DFT results

[revTPSS] Li3MnO2F2 [Cmmm], platinum atom occupying a manganese lattice site, 1 in 4: net spin moment of the cell = 3 μB, largest spin moment on one atom = 3.499 μB
[RPBE] rutile GeO2 [P42/mnm], (100) surface, 4.5 Å film: ionization energy = 8.5 eV
[BLYP] auric oxide (Au2O3) [Fdd2], (010)-oriented surface, 9.6 Å film (remark: doubtful: it includes the strain energy of another functional's geometry): surface energy = 1.0 J/m²
[DFT (LDA)] SnGe [P3m1], indium atom occupying a tin lattice site (next to 4 Sn), 1 in 12: density of states within about 0.4 eV of the Fermi level = 0.122 states/eV per atom
[DFT-PBE] PtS [P42/mmc], neutral Pt vacancy, under -0.75% of biaxial strain in the (001) plane, 32-atom cell, S-rich (remark: doubtful: it includes the strain energy of another functional's geometry): formation energy = 0.9 eV
[DFT-r2SCAN] diamond-cubic germanium(111) [Fd-3m], 13.1 Å film, hydrogen-capped: electron affinity = 3.9 eV
[DFT-PBEsol] L12 Ni3Mn [Pm-3m], (111) surface, 4.0 Å film: density of states within about 0.2 eV of the Fermi level = 1.164 states/eV per atom, spin polarisation near the Fermi level = -55.00 %, largest spin moment on one atom = 3.470 μB
[PET-MAD-S 1.6 (machine-learned potential)] CaBeZnGe2 [P4/nmm] (remark: without LO-TO splitting): highest zone-center phonon = 536 cm⁻¹
[DFT-PBEsol] Fe3Co2 [Fmmm] (remark: doubtful): density of states within about 0.2 eV of the Fermi level = 1.178 states/eV per atom
[PET-OMat-S+D3(BJ) (machine-learned potential)] BiSb3Se2Te4 [Pm]: formation energy = -0.2 eV per atom
[DFT-PBE] NaNbO3 [R3c]: volume = 12 Å³ per atom; vs lab value: volume 11.93 Å³/atom (84 K, diffraction)
[PET-OMAD-S (machine-learned potential)] Ta3WMo2(010) [Amm2], 9.6 Å film: surface energy = 3.4 J/m²
[DFT-PBEsol] NaZnAs [P4/nmm], (100) surface, 10.3 Å film: mean distance to the nearest neighbour = 2.663 Å, distance between the film's outermost nuclei = 8.501 Å, shortest distance between two atoms = 2.401 Å
[DFT-r2SCAN] RuCoPd2Si8 [P2/m], neutral silicon vacancy (next to 2 Co, 1 Pd, 1 Ru and 6 Si), 24-atom cell, from the pure elements (remark: doubtful: it includes the strain energy of another functional's geometry): formation energy = 1.9 eV
[PET-OMat-S (machine-learned potential)] Pd2Co3NiO6(100) [C2/m], 21.4 Å film: surface energy = 0.9 J/m²
[DFT-PBEsol] WMoGe2Si2(110) [P4mm], 4.6 Å film (remark: doubtful: it includes the strain energy of another functional's geometry): surface energy = 2.2 J/m²
[DFT-PBEsol] Al3AsSb2 [P3m1], (11-20) surface, 8.5 Å film: electron affinity = 4.3 eV
[DFT (LDA)] WMoP2Cl2 [P3m1], tellurium atom occupying a chlorine lattice site (next to 3 Mo), 1 in 8 (remark: doubtful: it includes the strain energy of another functional's geometry): substitution energy = 1.8 eV
[PBE+D3] GaIn3As4 [R3m], antimony atom occupying an arsenic lattice site (site 3 of 4), 1 in 16: calculated gap between filled and empty levels = 0.000 eV
[DFT-PBEsol] ZnCdHg10Te12 [P1]: calculated band gap = 0.3 eV
[DFT-PBEsol] Al3P2As(100) [Imm2], 3.9 Å film: ionization energy = 5.9 eV
[PBE+U] ScCu3In2O6 [C2/m], (010) surface, 14.8 Å film: calculated smallest direct gap = 0.848 eV
[DFT-r2SCAN] HfZr3Nb2N6 [P-6m2], neutral nitrogen vacancy (site 1 of 3), 48-atom cell: density of states within about 0.4 eV of the Fermi level = 0.338 states/eV per atom
[PBE+D3] monoclinic indium monoselenide, two-dimensional (2D) nanosheet, 4 layers: calculated band gap = 1.3 eV; vs lab value: InSe (gamma, layered, R3m): optical gap 1.9 eV (few layers, 2 layers, photoluminescence)